First-principles data

Experiment gives CeOs4P12 (Im-3) a = 8.063 Å (X-ray diffraction). At the optB88-vdW level, filled skutterudite CeOs4P12 shows a lattice constant a of 8.153 Å.